DFT results

BLYP run on CoCu2, (001) surface slab, about 11 Å thick, with Ni for the outermost Cu finished: DOS near E_F (about ±0.2 eV) = 1.161 states/eV per atom, spin polarization ratio near the Fermi energy = -71.35 %, highest spin moment of any atom = 1.607 Bohr magnetons
r²SCAN+D4 run on rhombohedral Bi (space group R-3m), (0001) surface, 3.9 Å film finished: calculated E_g = 0.73 eV [lab value: bulk Bi (R-3m): smallest direct gap = 0.01 eV (semimetal, gap at L point, approximate)]
DFT-PBEsol run on PdSeS (space group Pca21) finished: formation energy from the elements = -0.30 eV/atom
PBEsol+D3(BJ) run on Sb6SSe4Te4, Si substituting for Sb (site 3 of 4) in a sheet, 5.56% Si (remark: doubtful: the run may have ended in a false, metastable or unconverged electronic or spin state) finished: net spin magnetization integrated over the cell = 0.329 Bohr magnetons, highest spin moment of any atom = 0.043 Bohr magnetons
DFT-r2SCAN run on TiTaGe2 (space group Amm2), (010) face, 4.5 Å film finished: electron work function = 3.52 eV
DFT-PBEsol run on Ga2AlN3 (space group P3m1), (11-20) face, 6.3 Å film finished: mean nearest-neighbour (NN) spacing = 1.856 Å, film thickness t from the outermost nuclear positions = 4.859 Å, minimum interatomic distance = 1.796 Å
DFT-PBE run on LaCu2Si2 (space group I4/mmm), (100) face, 8.2 Å film finished: DOS near E_F (about ±0.2 eV) = 0.496 states/eV per atom
DFT-PBEsol run on ZrSiC2 (space group P3m1) finished: cell parameter a = 3.305 Å, cell parameter along the c axis = 16.72 Å
DFT (LDA) run on orthorhombic GeSe, two-dimensional structure, 3 layers finished: CBM depth below vacuum = 3.84 eV [lab value: GeSe (Pnma): electron affinity = 4.27 eV (ionisation energy less the band gap)]
DFT-PBE run on MoCrB2 (space group I41md), (110) face, 6.4 Å film (remark: doubtful) finished: DOS near E_F (about ±0.2 eV) = 0.610 states/eV per atom
PET-MAD-S 1.6 (machine-learned potential) run on Hf3Se5S, sheet (remark: doubtful: the cell and its end members may not have kept one structure) finished: ΔE_mix vs. isostructural 2D HfSe2 and 2D HfS2 = 1.755 meV per atom
PET-OMat-S (machine-learned potential) run on Li3As (space group Fm-3m) finished: formation energy from the elements = -0.70 eV/atom [lab value: Li3As (P63/mmc): formation enthalpy = -340 kJ/mol, or -0.881 eV/atom]
PBE0@PBE run on CaF2 (space group I4/mmm), neutral H_i center, under +1.5% of biaxial strain in the (001) plane, 24-atom cell finished: calculated max. energy gap near E_F = 5.816 eV, calculated energy gap between occupied and unoccupied states = 5.816 eV, net spin magnetization integrated over the cell = 1 Bohr magnetons, highest spin moment of any atom = 0.258 Bohr magnetons [lab value: undoped CaF2 (Fm-3m): band gap = 12.0 eV (298 K)]
PBE+D3(BJ) run on HfVSe4 (space group C2/m) finished: net magnetization = 0.19 μB/atom
PBE+D3(BJ) run on WMoS4 (space group P-3m1), neutral W_Mo center, 48-atom cell, from the pure elements finished: defect formation energy = 0.14 eV
r²SCAN+rVV10 run on rutile MgF2 (space group P42/mnm), neutral Mg vacancy, 24-atom cell finished: calculated energy gap between occupied and unoccupied states = 0.000 eV
r²SCAN+D3(BJ) run on Ta2SSe3 (space group P3m1), As_Se center (site 3 of 3), 1 in 12 (remark: doubtful) finished: DOS near E_F (about ±0.4 eV) = 0.597 states/eV per atom
DFT-r2SCAN run on Na2MnCl4 (space group Pbam), (010) face, 17.6 Å film (remark: doubtful: it includes the strain energy of another functional's geometry) finished: specific surface energy = 0.30 J m-2
DFT-PBEsol run on K4ZnCSe (space group R3m), (11-20) face, 5.5 Å film (remark: doubtful: it includes the strain energy of another functional's geometry) finished: specific surface energy = 0.28 J m-2
DFT-PBE run on Mo6IrCu (space group P4/mmm) finished: cell parameter a = 3.933 Å, cell parameter along the c axis = 7.795 Å
PBE+D3(BJ) run on Al3AsSb2 (space group Imm2), (010) face, 6.4 Å film finished: VBM depth below vacuum = 5.14 eV
HSE06@PBE run on Li3LaCSe (space group P3m1), (11-20) face, 10.1 Å film finished: calculated E_g = 1.56 eV
DFT-PBEsol run on InGa2Al3As4P2 (space group P1) finished: average bond length from As to its 4 closest atoms = 2.482 Å
PET-MAD-S 1.6 (machine-learned potential) run on SrSi2 (space group R-3m), (11-20) surface, 3.9 Å film finished: specific surface energy = 0.78 J m-2